orthorhombic CuAgS (010) surface (Cmcm), film thickness 10.3 Å
functional: LAK
computed smallest direct gap: 1.135 eV
experimental value: bulk CuAgS (room-temperature orthorhombic (beta), Cmc21): band gap = 1.25 eV (powder, 300 K, diffuse reflectance)

monoclinic Al₃Ga₃Sb₂P₄ (Cm)
functional: r2SCAN
remark: doubtful: it includes the strain energy of another functional's geometry
energy of mixing from GaAlP2 and GaAlSb2 in the Cm structure: 37.18 meV/atom

hexagonal Nb₃TaN₄ (112̄0) surface (P6̄m2), film thickness 7.4 Å
functional: SevenNet-l3i5 (machine-learned potential)
surface energy: 1.9 J/m²

beta-PbO, two-dimensional (2D) nanosheet, 1 monolayer
functional: PBE+D3(BJ)
electron affinity: 2.0 eV